Calculations on Ag2MnGeS4 (I-4) (spins parallel) with DFT (PBEsol) yield a volume of 21.1 Å³/atom.

Calculations on cubic Rb3CoH6 (No. 225) (+1.2% equibiaxial strain in (111)) with DFT (r2SCAN) yield a volume of 15.6 Å³/atom.

With PET-OMat-S (machine-learned potential), we obtain for tetragonal RePd2Co (No. 139) a volume of 13.8 Å³/atom.

With DFT (r2SCAN), we obtain for MgCd2Zn3S6 (P3m1) (P3m1 order with 29% unlike pairs) a volume of 21.9 Å³/atom.

With DFT (PBEsol), we obtain for Zr3AlO (Cmcm) (+0.5% biaxial strain in the (001) plane) a volume of 16.9 Å³/atom.

Calculations on Na2ScTiO4 (P2/m) (+1.6% biaxial strain in the (001) plane) with DFT (r2SCAN) yield a volume of 11.5 Å³/atom.

Calculations on rhombohedral ordered Si0.5Ge0.5 (No. 160) with GFN1-xTB (tight binding) yield a volume of 23.1 Å³/atom.

With MACE-MPA-0 (machine-learned potential), we obtain for cubic BaLa2O4 (No. 227) a volume of 21.0 Å³/atom.

Calculations on tetragonal K2BaPtO4 (No. 119) (+2% equibiaxial strain in (001)) with SCAN yield a volume of 17.6 Å³/atom.

With DFT (r2SCAN), we obtain for rhombohedral TiWCSi (No. 160) a volume of 13.1 Å³/atom.

With rev-vdW-DF2, we obtain for tetragonal Li4UO5 (No. 87) (+2.25% equibiaxial strain in (001)) a volume of 10.3 Å³/atom.

With DFT (r2SCAN), we obtain for tetragonal Mn5Mo2 (No. 139) (remark: doubtful) a volume of 14.6 Å³/atom.

With DFT (r2SCAN), we obtain for Y3NbO7 (Pnma) a volume of 13.2 Å³/atom.

Calculations on ZrTa2Fe3 (P4/mmm) (no spin) with DFT (PBEsol) yield a volume of 14.4 Å³/atom.

With MACE-MPA-0 (machine-learned potential), we obtain for tetragonal Ba2Lu2O5 (No. 123) a volume of 17.6 Å³/atom.

With r2SCAN+D3(BJ), we obtain for orthorhombic carbon dioxide (No. 62) (P = 1 GPa) a volume of 12.7 Å³/atom. Experiment gives CO2 (Pa-3) at ambient pressure a volume of 14.82 Å³/atom (150 K, diffraction).

With hybrid DFT (HSE06), we obtain for Mg2Zn2SSe2Te (Amm2) a volume of 25.3 Å³/atom.

With DFT (PBEsol), we obtain for rhombohedral Hf2Zr2C3O (No. 166) (P = 15 GPa) a volume of 11.6 Å³/atom.

Calculations on monoclinic Y3LuC3 (No. 9) with SevenNet-l3i5 (machine-learned potential) yield a volume of 16.9 Å³/atom.

With PET-MAD-S 1.6+D3(BJ) (machine-learned potential), we obtain for stibnite-type bismuth sulfide (P = 2 GPa) a volume of 23.7 Å³/atom. As measured, Bi2S3 (Pnma) at ambient pressure has a volume of 24.91 Å³/atom (diffraction).

Calculations on trigonal Sc2In3BN6 (No. 156) with SevenNet-l3i5 (machine-learned potential) yield a volume of 11.4 Å³/atom.

Calculations on tetragonal CdSn4S2Te3 (No. 139) with HSEsol yield a volume of 27.6 Å³/atom.

With DFT (PBEsol), we obtain for monoclinic PbSn4Te5 (No. 12) a volume of 31.6 Å³/atom.

Calculations on tetragonal NaSnTe2 (No. 140) with DFT (r2SCAN) yield a volume of 31.9 Å³/atom.

Calculations on tetragonal Y5LiIn4 (No. 123) (P = 4 GPa) with DFT (PBEsol) yield a volume of 23.7 Å³/atom.

Calculations on monoclinic ZnV2S6 (No. 12) with rev-vdW-DF2 yield a volume of 17.4 Å³/atom.

Calculations on triclinic C8H12N4 (No. 2) with PET-OMAD-S+D3(BJ) (machine-learned potential) yield a volume of 9.1 Å³/atom. As measured, it has a volume of 9.86 Å³/atom (183 K, diffraction).

With MACE-MPA-0 (machine-learned potential), we obtain for In2Ga2GeO8 (C2/m) (-1% biaxial strain in the (001) plane) a volume of 12.8 Å³/atom.

Calculations on tetragonal SrMgPd2Cd (No. 119) with DFT (PBEsol) yield a volume of 21.8 Å³/atom.

Calculations on D022 NbNi3 (+0.75% equibiaxial strain in (001)) with DFT (PBEsol) yield a volume of 12.0 Å³/atom. When unstrained NbNi3 (I4/mmm) is measured, the volume is 12.14 Å³/atom (diffraction).

Calculations on orthorhombic Al5P2Bi3 (No. 44) with DFT (r2SCAN) yield a volume of 26.8 Å³/atom.

Calculations on trigonal ordered Sn0.25Si0.75 (No. 156) with PET-OMat-S (machine-learned potential) yield a volume of 23.9 Å³/atom.